Simulation summary

Q: What does PBE give for Li in Im-3m (relaxed from bcc)?
A: The V/N is 20.3 Å³ per atom.
Experimentally, Li (Im-3m) has a volume of 21.63 Å³/atom (293 K, diffraction).

Task: estimate the r²SCAN result for rock-salt KCl in Fm-3m.
Answer: bulk elastic modulus 18 GPa
In experiments on it, the bulk modulus is 17.4 GPa (ultrasonic).

Task: estimate the r²SCAN result for D019 ZrNi3.
Answer: D(E) averaged from about 0.2 eV below to about 0.2 eV above E_F 0.252 states/eV per atom

Q: What does PBE give for Sn2SbAs in P4/mmm (remark: doubtful: the cell and its end members may not have kept one structure)?
A: The energy of mixing ΔE_mix (reference states: SnAs and SnSb, both in space group Fm-3m) is 37.10 meV per atom.

Q: What does HSE06@PBE give for thortveitite-type Y2Si2O7?
A: The calculated lowest direct bandgap is 6.692 eV.

Q: What does PBEsol give for CsLaS2 in R-3m?
A: The theoretical density is 4.425 g/cc, the nearest-neighbor distance averaged over all atoms is 3.041 angstrom, the cell parameter a is 4.284 angstrom, the c is 23.79 angstrom and the avg. NN distance at the Cs site (6 neighbors) is 3.497 angstrom.
Experimentally, CsLaS2 (R-3m) has a = 4.306, c = 24.08 Å (α-NaFeO2 type, X-ray diffraction).

Q: What does SevenNet-0 (machine-learned potential) give for Au in I4/mmm (remark: doubtful)?
A: The V/N is 18.1 Å³ per atom.
When Au (Fm-3m) is measured, the volume is 16.96 Å³/atom (diffraction).

Task: estimate the PBEsol+U result for ZnSiN2 in P3m1 ((0001) in-plane biaxial strain of +1%).
Answer: V/N 10.4 Å³ per atom

Q: What does PBEsol give for rock-salt MgS in Fm-3m (-3% uniaxial strain along [110])?
A: The bulk elastic modulus is 84 GPa.
In the lab, MgS (Fm-3m) shows a bulk modulus of 78.9 GPa (powder, high-pressure equation of state).

Q: What does r2SCAN+SOC give for Cu3Au-type SnPt3 ((001) plane strained biaxially by +2%, remaining dimensions unchanged)?
A: The D(E) averaged from about 0.2 eV below to about 0.2 eV above E_F is 0.291 states/eV per atom, the mean Fermi velocity ⟨v_F⟩ is 2.639 10⁵ m/s, the strain energy per atom is 18.18 meV per atom and the mean in-plane stress (negative in compression) is 8.448 GPa.

Task: estimate the LDA result for Cu5Ca in P6/mmm (at the lattice parameters of SrCu5).
Answer: D(E) averaged from about 0.2 eV below to about 0.2 eV above E_F 0.416 states/eV per atom

Q: What does PBEsol give for alpha-Hf?
A: The second-order elastic constant C33 is 209.1 GPa, the second-order elastic constant C44 is 52.25 GPa, the largest normal-mode wavenumber at the simulation cell's Brillouin-zone center is 140.2 cm^-1, the Poisson's ratio (Voigt–Reuss–Hill average) is 0.290, the speed of sound (longitudinal, polycrystalline) is 3.714 km s⁻¹ and the aggregate shear-wave velocity V_S is 2.019 km s⁻¹.
In the lab, Hf (P63/mmc) shows a C33 of 196.9 GPa (hcp, single crystal, 298 K, contains 4.1 mass% Zr), a C44 of 55.7 GPa (hcp, 298 K), a Poisson's ratio of 0.26 (293 K), a longitudinal speed of sound of 3840 m/s (polycrystal) and a transverse speed of sound of 2000 m/s (hcp).

Task: estimate the PBE result for A15 Mo3Si in Pm-3n.
Answer: heat of formation -0.32 eV/atom
As measured, it has a formation enthalpy of -116.4 kJ/mol, or -0.3016 eV/atom (298 K, Knudsen effusion).

Q: What does PBEsol give for gamma-AlTi in P4/mmm (superlattice with 1/1 periodicity)?
A: The product of resistivity and electron mean free path along the c direction is 10.02 10⁻¹⁶ Ω m².

Q: What does PBEsol+SOC give for hexagonal LiI?
A: The calculated lowest direct bandgap is 3.990 eV.
As measured, LiI (P63mc) has an optical gap of 6.12 eV (film, exciton spectrum).

Q: What does PBEsol give for MgZnO2 in R-3m (+1.6% uniaxial strain along [1-100])?
A: The lowest q = 0 optical phonon frequency ν_opt (minus sign if imaginary) is 147.2 cm^-1.

Task: estimate the rev-vdW-DF2 result for D022-Ga3Ti ((001) in-plane biaxial strain of -0.5%).
Answer: calculated band-gap energy 0.00 eV
In the lab, unstrained Ga3Ti (tetragonal, I4/mmm) shows a band gap of 0 eV (a metal, no gap).

Task: estimate the PBEsol result for fcc Ag ((001) in-plane biaxial strain of -1.5%).
Answer: intrinsic resistivity at 300 K 1.6 uOhm cm
Experiment gives unstrained Ag (fcc, Fm-3m) a resistivity of 1.6 μΩ cm (293 K).

Q: What does PBEsol give for B2 NiBe?
A: The D(E) averaged from about 0.2 eV below to about 0.2 eV above E_F is 0.478 states/eV per atom, the mean Fermi velocity ⟨v_F⟩ is 4.577 10⁵ m/s, the G_H is 99.90 GPa, the VRH-averaged elastic modulus E is 256.4 GPa, the second-order elastic constant C11 is 270.3 GPa and the second-order elastic constant C12 is 160.7 GPa.
In experiments on it, the Young's modulus is 186 GPa.

Task: estimate the PBEsol result for Na3As in P6_3/mmc (remark: without LO-TO splitting).
Answer: top zone-centre optical mode 210 cm^-1

Task: estimate the HSE06 result for Al2InN3 in P3m1 ((0001) in-plane biaxial strain of +3%).
Answer: calculated band-gap energy 2.36 eV

Q: What does PBEsol give for zinc-blende ZnO?
A: The calculated lowest direct bandgap is 0.579 eV.
As measured, it has a band gap of 3.27 eV (zinc blende).

Q: What does PET-OMAD-S (machine-learned potential) give for cubic BaF2 (remark: without LO-TO splitting)?
A: The top zone-centre optical mode is 236 cm^-1.
Experimentally, BaF2 (Fm-3m) has a highest zone-centre phonon of 240.9 cm⁻¹ (fluorite, single crystal, 300 K, Raman spectroscopy).

Q: What does r²SCAN give for Mo3Ti in P4/mmm?
A: The bulk elastic modulus is 230 GPa.